Computed values

Q: What does PBEsol give for PdBe3Al2 (P63/mmc)?
A: The volume is 11.5 Å³ per atom.

Task: estimate the r2SCAN result for TiCoBi (F-43m).
Answer: volume 17.9 Å³ per atom

Q: What does r2SCAN give for GaGeSbO6 (P42nm, No. 102)?
A: The volume is 10.2 Å³ per atom.

Q: What does r2SCAN give for Hf3CS2 (P63/mmc, No. 194)?
A: The volume is 15.6 Å³ per atom.

Q: What does r2SCAN+rVV10 give for GaZnCuAgS4 (I-4, No. 82)?
A: The volume is 19.6 Å³ per atom.

Q: What does r2SCAN give for NiAs-type MgTe (P63/mmc)?
A: The volume is 26.3 Å³ per atom.
Experimentally, MgTe (P63mc) has a volume of 32.42 Å³/atom (diffraction).

Q: What does r2SCAN+rVV10 give for AlSi8As (R3m, No. 160)?
A: The volume is 20.6 Å³ per atom.

Task: estimate the r2SCAN result for SrZrB2O6 (R-3, No. 148).
Answer: volume 12.2 Å³ per atom

Task: estimate the r2SCAN result for Ga2In2ZnO7 (P63mc, No. 186).
Answer: volume 11.6 Å³ per atom

Task: estimate the r2SCAN+rVV10 result for Sr4Sb2Se (Cc, No. 9).
Answer: volume 33.5 Å³ per atom

Task: estimate the r2SCAN result for SnCs4O4 (Fddd, No. 70).
Answer: volume 26.4 Å³ per atom
As measured, SnCs4O4 (P21/c) has a volume of 25.88 Å³/atom (diffraction).

Task: estimate the r2SCANh result for BeCN2 (I-4m2, No. 119).
Answer: volume 9.4 Å³ per atom